{"compound": "skippenite (Bi₂Se₂Te)", "space_group": "#166", "system": "+3.6% shear strain between [1-100] and [11-20]", "lab value": "unstrained Bi2Se2Te (rhombohedral tetradymite-type, R-3m): highest zone-centre phonon = 159 cm⁻¹ (300 K, polarised micro-Raman)", "method": "PET-OMat-S+D3(BJ) (machine-learned potential)", "remark": "without LO-TO splitting", "highest optical phonon frequency at Γ [cm-1]": 165}
{"compound": "WTeO6", "space_group": "R-3", "method": "HSE06", "calculated lowest direct bandgap [eV]": 3.841}
{"compound": "CrTiSi₂C₄", "space_group": "#156", "method": "HSE06", "ΔHf [eV/atom]": 0.0}
{"compound": "MgY₂Ni", "space_group": "#65", "method": "HSE06", "calculated electronic band gap [eV]": 0.0}
{"compound": "SeO₂ (selenium dioxide)", "space_group": "#19", "lab value": "SeO2 (P42/mbc): volume = 14.75 Å³/atom (286 K, diffraction)", "method": "BEEF-vdW", "remark": "doubtful: it relaxed to a cell whose proportions differ from the given one's by over 8%", "mean atomic volume [Å^3/atom]": 17}
{"compound": "Ag₃AuS₂", "space_group": "#155", "method": "HLE16", "average electron effective mass [m₀]": 0.51}
{"compound": "Mn₃Si (trimanganese silicide)", "space_group": "#221", "method": "r²SCAN", "remark": "without LO-TO splitting", "highest optical phonon frequency at Γ [cm-1]": 353}
{"compound": "magnesium aluminate spinel", "space_group": "#227", "system": "-1.5% uniaxial strain along [111]", "method": "PET-OMat-S (machine-learned potential)", "strain energy per atom [meV per atom]": 2.295, "σ (uniaxial, tension positive) [GPa]": -5.054}
{"compound": "CaTa₂O₆ (calcium metatantalate)", "space_group": "#12", "method": "GGA-PBEsol", "average electron effective mass [m₀]": 1.19}
{"compound": "Ca₂LuWO₆", "space_group": "#12", "method": "r²SCAN", "remark": "without LO-TO splitting", "highest optical phonon frequency at Γ [cm-1]": 795}
{"compound": "KTe", "space_group": "Pbam", "system": "-1.6% biaxial strain in the (001) plane", "method": "PET-MAD-S 1.6 (machine-learned potential)", "strain energy per atom [meV per atom]": 2.064, "mean biaxial stress (tension positive) [GPa]": -0.595}
{"compound": "Nb₂V₄N₃", "space_group": "#5", "method": "PET-OMat-S (machine-learned potential)", "mean atomic volume [Å^3/atom]": 12}
{"compound": "CdB2O4", "space_group": "Cccm", "method": "PBEsol+D3(BJ)", "remark": "doubtful: it includes the strain energy of another functional's geometry", "ΔHf [eV/atom]": -2.0}
{"compound": "CuAl₃P₂Se₂", "space_group": "#115", "system": "-1% biaxial strain in the (001) plane", "method": "GGA-PBEsol", "lowest zone-centre optic mode frequency (negative when imaginary) [cm-1]": 59.15}
{"compound": "L12 Pt3In", "space_group": "Pm-3m", "system": "-0.8% biaxial strain in the (111) plane", "method": "HSE06", "average DOS within approximately ±0.2 eV of the Fermi level [states/eV per atom]": 0.564, "mean carrier speed at the Fermi energy [10⁵ m/s]": 5.037, "strain energy per atom [meV per atom]": 2.355, "mean biaxial stress (tension positive) [GPa]": -2.958}
{"compound": "Hf₂Ge", "space_group": "#140", "system": "-3% biaxial strain in the (001) plane, other dimensions held", "method": "HISS", "remark": "without LO-TO splitting", "highest optical phonon frequency at Γ [cm-1]": 276}
{"compound": "ScRuPtSn", "space_group": "#119", "method": "r²SCAN+rVV10", "average DOS within approximately ±0.2 eV of the Fermi level [states/eV per atom]": 0.247, "mean carrier speed at the Fermi energy [10⁵ m/s]": 7.832}
{"compound": "Co₃IrGeSi₃", "space_group": "#146", "method": "r²SCAN", "D_calc [g/cm³]": 9.386, "mean nearest-neighbor separation [Å]": 2.340, "a [Å]": 6.379, "lattice constant c [Å]": 7.922, "average nearest-neighbor distance at the 13-coordinate Ir site [Å]": 2.619}
{"compound": "Li3UO4", "space_group": "I4/mmm", "system": "+2% uniaxial strain along [100]", "method": "GGA-PBEsol", "mean atomic volume [Å^3/atom]": 10}
{"compound": "BaRhSiO₆", "space_group": "#149", "method": "MN15-L", "magnetic moment per atom [Bohr magnetons per atom]": 0.3}
{"compound": "MgCuZn", "space_group": "#6", "method": "r²SCAN", "mean atomic volume [Å^3/atom]": 15}
{"compound": "TlGa₂AlAs₄", "space_group": "#121", "method": "HSE06", "bulk elastic modulus [GPa]": 66}
{"compound": "ordered In₀.₄Al₀.₆P", "space_group": "#44", "method": "r²SCAN", "D_calc [g/cm³]": 3.445, "mean nearest-neighbor separation [Å]": 2.404, "a [Å]": 3.986, "cell length b [Å]": 19.94, "lattice constant c [Å]": 5.646, "average nearest-neighbor distance at the 4-coordinate P site [Å]": 2.445}
{"compound": "Na2ZrBr6", "space_group": "Fm-3m", "method": "r²SCAN", "remark": "doubtful", "orientationally averaged effective hole mass (harmonic average) [m₀]": 1.147}
{"compound": "In2AlGaAs2Sb2", "space_group": "Pm", "system": "-3% biaxial strain in the (001) plane", "method": "PET-OMAD-S (machine-learned potential)", "remark": "without LO-TO splitting", "highest optical phonon frequency at Γ [cm-1]": 336}
{"compound": "ordered Hg₀.₂₅Zn₀.₇₅S₀.₇₅Te₀.₂₅", "space_group": "#156", "method": "PET-MAD-S 1.6 (machine-learned potential)", "second-order elastic constant C44 [GPa]": 20.29, "VRH Poisson's ratio": 0.329, "longitudinal sound velocity vl (polycrystalline) [km/s]": 4.082, "transverse acoustic velocity vT in polycrystalline form [km/s]": 2.062, "Debye temperature derived from elastic moduli [K]": 241.0}
{"compound": "SrTiSi₂O₇", "space_group": "#63", "system": "+1.5% uniaxial strain along [001], other dimensions held", "method": "r²SCAN", "strain energy per atom [meV per atom]": 2.506, "σ (uniaxial, tension positive) [GPa]": 4.259}
{"compound": "SrLa₂O₄", "space_group": "#63", "method": "r²SCAN", "D_calc [g/cm³]": 5.856, "mean nearest-neighbor separation [Å]": 2.415, "a [Å]": 3.558, "cell length b [Å]": 11.90, "lattice constant c [Å]": 11.51, "average nearest-neighbor distance at the 6-coordinate La site [Å]": 2.454}
{"compound": "KNa2Au3P2", "space_group": "R-3m", "method": "r²SCAN", "ΔHf [eV/atom]": -0.5}
{"compound": "SrNiSi", "space_group": "#129", "system": "+1% biaxial strain in the (001) plane, other dimensions held", "method": "GGA-PBEsol", "lowest zone-centre optic mode frequency (negative when imaginary) [cm-1]": 81.71}
{"compound": "FeScF₆", "space_group": "#148", "method": "GGA-PBEsol", "ΔHf [eV/atom]": -3.0}
{"compound": "In₂AlNAs₂", "space_group": "#156", "method": "PET-MAD-S 1.6 (machine-learned potential)", "bulk elastic modulus [GPa]": 76}